{"compound": "trigonal Ga₂OSe₂", "space_group": "P3̄m1, #164", "method": "HSE06 hybrid DFT", "theoretical band gap [eV]": 3.00}
{"compound": "monoclinic ordered CsBr₀.₅Cl₂.₅", "space_group": "P2₁/m, #11", "method": "HSE06 hybrid DFT", "theoretical band gap [eV]": 3.75}
{"compound": "orthorhombic AgSbF₄", "space_group": "C222₁, #20", "method": "r²SCAN+rVV10", "theoretical band gap [eV]": 3.52}
{"compound": "tetragonal TlSeH", "space_group": "I4/m, #87", "method": "G0W0 with spin-orbit coupling", "theoretical band gap [eV]": 1.37}
{"compound": "monoclinic LuSc(BO₃)₂", "space_group": "P2/c, #13", "method": "DD-r²SCANH with spin-orbit coupling", "theoretical band gap [eV]": 7.90}
{"compound": "orthorhombic Lu(BF₄)F₂", "space_group": "Pca2₁, #29", "method": "r2SCAN meta-GGA", "theoretical band gap [eV]": 8.03}
{"compound": "ErPO4", "space_group": "I41/amd", "method": "HSE06 hybrid DFT", "remark": "4f levels left out", "theoretical band gap [eV]": 8.34}
{"compound": "monoclinic thallium tungsten oxide (Tl₂WO₄)", "space_group": "C2, #5", "method": "HSE06 hybrid DFT", "theoretical band gap [eV]": 4.27}
{"compound": "cubic francium barium rhodium hydride (FrBaRhH₆)", "space_group": "F4̄3m, #216", "method": "HSE06 hybrid DFT", "theoretical band gap [eV]": 3.92}
{"compound": "orthorhombic KGeI₃", "space_group": "Pnma, #62", "method": "HSE06 hybrid DFT", "theoretical band gap [eV]": 2.68}
{"compound": "monoclinic ordered IrGe₀.₅Si₀.₅", "space_group": "P2₁/c, #14", "method": "DFT (PBEsol)", "theoretical band gap [eV]": 0.00}
{"compound": "KNO3", "space_group": "R3m", "method": "HSE06 hybrid DFT", "theoretical band gap [eV]": 5.19}
{"compound": "CaSiB", "space_group": "Immm", "method": "r2SCAN meta-GGA", "theoretical band gap [eV]": 0.00}
{"compound": "orthorhombic CaCu₂SiSe₄", "space_group": "I222, #23", "method": "HSE06 hybrid DFT", "theoretical band gap [eV]": 0.99}
{"compound": "wolframite-type ScTaO₄", "space_group": "P2/c, #13", "method": "HSE06 hybrid DFT", "theoretical band gap [eV]": 5.83}
{"compound": "orthorhombic barium strontium titanium oxide (BaSr₂TiO₅)", "space_group": "Immm, #71", "method": "HSE06 hybrid DFT", "theoretical band gap [eV]": 4.31}
{"compound": "wurtzite GaAs", "space_group": "P6₃mc, #186", "method": "HSE06 hybrid DFT", "theoretical band gap [eV]": 1.29, "measured": "GaAs (zincblende, F-43m): band gap = 1.43 eV"}
{"compound": "trigonal Lu₄NH₄", "space_group": "P3̄m1, #164", "method": "r²SCAN+rVV10", "theoretical band gap [eV]": 0.00}
{"compound": "monoclinic InSeCl", "space_group": "P2₁/m, #11", "method": "HSE06 hybrid DFT", "theoretical band gap [eV]": 2.29}
{"compound": "HfCuSn", "space_group": "F-43m", "method": "r2SCAN meta-GGA", "theoretical band gap [eV]": 0.00}
{"compound": "tetragonal BaHI", "space_group": "P4/nmm, #129", "method": "HSE06 hybrid DFT", "theoretical band gap [eV]": 3.67}
{"compound": "kesterite Cu₂ZnSiSe₄", "method": "HSE06 hybrid DFT", "theoretical band gap [eV]": 1.93, "measured": "Cu2ZnSiSe4 (orthorhombic, wurtzite-derived, Pmn21): band gap = 2.2 eV"}
{"compound": "hexagonal LaCl₃", "method": "r2SCAN meta-GGA", "theoretical band gap [eV]": 4.34, "measured": "band gap = 7.0 eV"}
{"compound": "Li2BaSnS4", "space_group": "I-42m", "method": "DD-r²SCANH with spin-orbit coupling", "theoretical band gap [eV]": 4.33, "measured": "band gap = 3.07 eV (powder)"}